In experiments on unstrained LiIO3 (P63), the highest zone-centre phonon is 848 cm⁻¹ (single crystal, E1 polar mode, Raman). Within PET-OMAD-S+D3(BJ) (machine-learned potential), LiIO3 (P63) (+1.6% biaxial strain in the (0001) plane, other dimensions held) (remark: without LO-TO splitting) is found to have a highest zone-center phonon frequency of 729 cm⁻¹.

CoMn3B2 (Fmm2, no. 42) (cell parameters taken from PdMn3B2) was studied in MACE-MPA-0 (machine-learned potential), where its lowest optical phonon at the zone centre (negative if imaginary) equals -173.1 cm⁻¹.

Cs3BrCl2 (Cmcm, no. 63) was studied in HSE06, where its calculated band gap equals 5.65 eV.

Within HSE06, BaMoF6 (R-3, no. 148) is found to have a lowest optical phonon at the zone centre (negative if imaginary) of 19.88 cm⁻¹.

YNi4Si (Cmmm, no. 65) (cell parameters taken from YNi4Al) was studied in r2SCAN, where its electron-phonon coupling constant λ equals 0.298 and its electrons' mean free path at 300 K equals 7.401 nm.

Ta3ZrW2C3 (P3m1, no. 156) was studied in r2SCAN, where its volume equals 13.8 Å³ per atom.

Within MS-PBEl, RbLiZrF6 (P312) is found to have a calculated smallest direct gap of 7.469 eV.

Within HSE06, BaAgBi (P-6m2, no. 187) is found to have a calculated band gap of 0.00 eV.

ordered CsCuS0.5Se0.5 (Amm2, no. 38) was studied in PBEsol, where its bulk modulus equals 17 GPa.

MoSnO2 (C2/m, no. 12) was studied in PBEsol+DMFT, where its largest lasting moment of a d shell in the paramagnet equals 2.135 μB and its largest instantaneous moment of a d shell equals 2.499 μB.

MgAl2Se4 (I-42m, no. 121) was studied in rev-vdW-DF2, where its calculated smallest direct gap equals 2.052 eV.

In experiments on unstrained ZnO (P63mc), the highest zone-centre phonon is 551.7 cm⁻¹ (single crystal, 10 K, inelastic neutron scattering). Within r2SCAN+D4, rock-salt ZnO (Fm-3m) (-1% uniaxial strain along [111]) (remark: without LO-TO splitting) is found to have a highest zone-center phonon frequency of 252 cm⁻¹.

ordered RaBa1.5Sr0.5Se3 (Cm, no. 8) was studied in PBEsol (remark: doubtful: it relaxed to a cell whose proportions differ from the given one's by over 8%), where its mean electron effective mass equals 0.40 electron masses.

Sb3AlNAs3 (Cm, no. 8) (-1.5% (001) biaxial strain) was studied in r2SCAN (remark: doubtful: it relaxed to a cell whose proportions differ from the given one's by over 8%; without LO-TO splitting), where its highest zone-center phonon frequency equals 683 cm⁻¹.

Hg4Cd3Se2Te5 (R3m, no. 160) was studied in PET-OMat-S (machine-learned potential) (remark: without LO-TO splitting), where its highest zone-center phonon frequency equals 168 cm⁻¹.

Within SevenNet-l3i5 (machine-learned potential), CuCd2GaSe4 (I-4, no. 82) (-3.6% equibiaxial strain in (110), other strain components zero) is found to have a lowest optical phonon at the zone centre (negative if imaginary) of 37.02 cm⁻¹.